DFT results

According to GFN1-xTB (tight binding), tetragonal AgI (-1.5% isotropic strain within the (001) plane) (remark: doubtful: it relaxed to a cell whose proportions differ from the given one's by over 8%; without LO-TO splitting) has a highest-frequency Γ mode without LO–TO splitting of 138 cm-1. Experimentally, AgI (P63mc) has a highest zone-centre phonon of 112 cm⁻¹ (nanostructure, Raman scattering).

According to PET-MAD-S 1.6 (machine-learned potential), In5PNSb3 in R3m (remark: without LO-TO splitting) has a highest-frequency Γ mode without LO–TO splitting of 518 cm-1.

According to LDA, HgTe in P6422 (remark: without LO-TO splitting) has a highest-frequency Γ mode without LO–TO splitting of 157 cm-1. In experiments on HgTe (zinc blende, F-43m), the highest zone-centre phonon is 116 cm⁻¹ (film, 1.5 K, resonant Raman scattering).

At the PBE+D3(BJ) level, InGaSSe in Cm (remark: without LO-TO splitting) shows a highest-frequency Γ mode without LO–TO splitting of 300 cm-1.

According to PBEsol, ordered BaS0.5Te0.5 in R-3m (remark: without LO-TO splitting) has a highest-frequency Γ mode without LO–TO splitting of 169 cm-1.

According to LDA, half-Heusler YPtBi (remark: without LO-TO splitting) has a highest-frequency Γ mode without LO–TO splitting of 169 cm-1.

According to PBEsol, ordered Ge0.125Si0.875 in Amm2 (remark: without LO-TO splitting) has a highest-frequency Γ mode without LO–TO splitting of 500 cm-1.

According to PBEsol, dhcp Al in P63/mmc (+3% (0001) biaxial strain, out-of-plane dimension fixed) (remark: without LO-TO splitting) has a highest-frequency Γ mode without LO–TO splitting of 303 cm-1.

At the AM05 level, ordered AlSb0.25P0.75 in P-43m (remark: without LO-TO splitting) shows a highest-frequency Γ mode without LO–TO splitting of 403 cm-1.

At the LDA level, InTe in P-6m2 (remark: without LO-TO splitting) shows a highest-frequency Γ mode without LO–TO splitting of 209 cm-1.

At the SevenNet-0 (machine-learned potential) level, BaCaV2O6 in P4/mmm (remark: without LO-TO splitting) shows a highest-frequency Γ mode without LO–TO splitting of 568 cm-1.

According to r2SCAN+D3(BJ), ordered In0.5Ga0.5Se in R3m (uniaxial strain ∥ [1-100]: +3%) (remark: without LO-TO splitting) has a highest-frequency Γ mode without LO–TO splitting of 266 cm-1.

According to GFN1-xTB (tight binding), rocksalt TiC in Fm-3m (remark: without LO-TO splitting) has a highest-frequency Γ mode without LO–TO splitting of 380 cm-1.

According to PBEsol, fluorite-type ScH2 in Fm-3m (+3% (001) biaxial strain, out-of-plane dimension fixed) (remark: without LO-TO splitting) has a highest-frequency Γ mode without LO–TO splitting of 1150 cm-1.

At the SevenNet-0 (machine-learned potential) level, Ni3Si5Sb in P3m1 (remark: without LO-TO splitting) shows a highest-frequency Γ mode without LO–TO splitting of 371 cm-1.

According to MACE-MPA-0 (machine-learned potential), MgHgZnO3 in P3m1 (remark: without LO-TO splitting) has a highest-frequency Γ mode without LO–TO splitting of 554 cm-1.

According to PBE, AlInPSb in Pmm2 (remark: without LO-TO splitting) has a highest-frequency Γ mode without LO–TO splitting of 346 cm-1.

According to LDA, ordered Mg0.5Zn0.5O in P4/mmm (-2.25% isotropic strain within the (100) plane) (remark: without LO-TO splitting) has a highest-frequency Γ mode without LO–TO splitting of 570 cm-1.

According to PBE+D3(BJ), GeSiO4 in Cmmm (remark: without LO-TO splitting) has a highest-frequency Γ mode without LO–TO splitting of 861 cm-1.

According to PBE, ordered PbSe0.5Te0.5 in R-3m (+0.5% isotropic strain within the (0001) plane) (remark: without LO-TO splitting) has a highest-frequency Γ mode without LO–TO splitting of 117 cm-1.

At the PBE level, cubic BaMoO3 (remark: without LO-TO splitting) shows a highest-frequency Γ mode without LO–TO splitting of 522 cm-1.

At the PBEsol level, TiMoRu2 in P4/mmm (remark: without LO-TO splitting) shows a highest-frequency Γ mode without LO–TO splitting of 283 cm-1.

At the PBEsol level, Pd2Au in Immm (remark: without LO-TO splitting) shows a highest-frequency Γ mode without LO–TO splitting of 183 cm-1.

At the MACE-MPA-0+D3(BJ) (machine-learned potential) level, Mo2SSe2Te in P3m1 (+1.6% (0001) biaxial strain, out-of-plane dimension fixed) (remark: without LO-TO splitting) shows a highest-frequency Γ mode without LO–TO splitting of 398 cm-1.